RbTl₄Br₅ [R3̄m] was studied in r²SCAN+rVV10, where its magnetic moment equals 0.00 μB per atom.
Within r²SCAN+U+rVV10, CoTeO4 [Pnc2] is found to have a magnetic moment of 0.00 μB per atom.
Within r²SCAN, Na₂MnTe₂ [P3m1] is found to have a magnetic moment of 0.00 μB per atom.
Within GGA-PBE, β-yttrium sulfide fluoride is found to have a magnetic moment of 0.00 μB per atom.
scheelite-type BaWO4 [I41/a] was studied in GGA-PBEsol, where its magnetic moment equals 0.00 μB per atom.
Within r²SCAN+U+rVV10, TlNiCl₃ [R3̄m] is found to have a magnetic moment of 0.00 μB per atom.
NaMnWBr₆ [P312] was studied in r²SCAN+U, where its magnetic moment equals 0.22 μB per atom.
potassium hexafluoronickelate(III) [P2₁/c] was studied in r²SCAN+U (remark: the magnetic order is undecided), where its magnetic moment equals 0.10 μB per atom.
MnB₂O₄ [I4̄] was studied in r²SCAN+U+rVV10, where its magnetic moment equals 0.00 μB per atom.
Within r²SCAN, NiPtSi₂S₂ [P2₁] is found to have a magnetic moment of 0.00 μB per atom.
K₇Mn₂O₆I₃ [Cm] was studied in r²SCAN, where its magnetic moment equals 0.00 μB per atom.
RbTlSn2Se6 [P1] was studied in r²SCAN+rVV10, where its magnetic moment equals 0.00 μB per atom.
Ho₃InNF [P4/mmm] was studied in r²SCAN (remark: 4f moments left out), where its magnetic moment equals 0.00 μB per atom.
MgVSiO₄ [Imma] was studied in r²SCAN, where its magnetic moment equals 0.00 μB per atom.
V₆BeP [Pm3̄] was studied in GGA-PBE, where its magnetic moment equals 0.00 μB per atom.
Within GGA-PBE, GdRh₃Si₂ [Imma] is found to have a magnetic moment of 1.17 μB per atom.
Within r²SCAN+rVV10, Rb₂CuInBr₆ [I4/m] is found to have a magnetic moment of 0.00 μB per atom.
chromium(III) arsenate [Cmcm] was studied in r²SCAN+U, where its magnetic moment equals 0.00 μB per atom.
AlSi₂P₅ [Pmmn] was studied in r²SCAN, where its magnetic moment equals 0.00 μB per atom.
Rb2HgF4 [P4/mmm] was studied in r²SCAN, where its magnetic moment equals 0.00 μB per atom.
InBiPo₃ [R3m] was studied in r²SCAN+rVV10, where its magnetic moment equals 0.00 μB per atom.
Within r²SCAN+rVV10, KSc₂InSe₄ [P2/m] is found to have a magnetic moment of 0.00 μB per atom.
Within r²SCAN, Ca₃Pt₃CuAs₄ [Pmmm] is found to have a magnetic moment of 0.00 μB per atom.
Within r²SCAN+D4, SbAsF₈ [P2₁/m] is found to have a magnetic moment of 0.00 μB per atom.
Sr₃BiO₃I₃ [P2₁/m] was studied in r²SCAN+rVV10, where its magnetic moment equals 0.00 μB per atom.
Within r²SCAN, U9C3P2S4 [P-3m1] (remark: the magnetic order is undecided) is found to have a magnetic moment of 0.68 μB per atom.
Within r²SCAN, LuHfBi [I4/mmm] is found to have a magnetic moment of 0.00 μB per atom.
Within r²SCAN, barium thiocyanate [C2/c] is found to have a magnetic moment of 0.00 μB per atom.
Measurements on Cu2O(SeO3) (P213) find a saturation moment per atom of 0.1429 μB (single crystal, 2 K, SQUID magnetometry). Within r²SCAN, Cu2O(SeO3) [C2/m] is found to have a magnetic moment of 0.00 μB per atom.
Within r²SCAN+rVV10, CsSb2S4 [P-1] is found to have a magnetic moment of 0.00 μB per atom.
Within r²SCAN, Li3Mg2Hg [P3m1] is found to have a magnetic moment of 0.00 μB per atom.
Na₂TiO₃ [Cc] was studied in HSE, where its magnetic moment equals 0.00 μB per atom.